According to DFT (r2SCAN), orthorhombic Ga2La2Ge (Cmcm) has a d ln M/d ln V of -0.34 and a hydrostatic bulk modulus of 69.0 GPa.

At the DFT (r2SCAN) level, ScHfGe4 (Amm2) shows a shear modulus of elasticity of 72.4 GPa, a Young's modulus (Y) of 175 GPa, a ν of 0.21, a D_calc of 7.87 g cm⁻³, a hydrostatic bulk modulus of 98.4 GPa and a Ranganathan–Ostoja-Starzewski anisotropy index of 0.37.

Experiment gives Au2S (Pn-3m) a bulk modulus of 16.4 GPa (cubic cuprite-type, powder, 300 K, diamond-anvil cell synchrotron XRD). At the DFT (r2SCAN) level, cubic digold sulfide (Pn-3m) shows a bulk modulus K of 78 GPa.

According to DFT (r2SCAN), orthorhombic SnNiCuS4 (Imma) has a calculated band gap with SOC of 0.00 eV.